First-principles data

Crystal & Symmetry & System & Theory & Result & expt. \\
\hline
CeSi & Pnma, no. 62 & - & PBEsol & magnetization M 0.26 μB per atom & saturation moment per atom 0.875 μB (orthorhombic FeB-type, single crystal) \\
weberite-type Ag$_2$Te$_2$O$_7$ & - & +1.5% biaxial strain parallel to (001) & r2SCAN & average in-plane normal stress (+ tensile, − compressive) 3.334 GPa & - \\
MgAu$_5$Ag$_2$ & I4/mmm, no. 139 & - & LAK & computed bandgap 0.00 eV & - \\
MnGaAl & P4$_2$/mmc, no. 131 & - & BEEF-vdW & magnetization M 0.49 μB per atom & - \\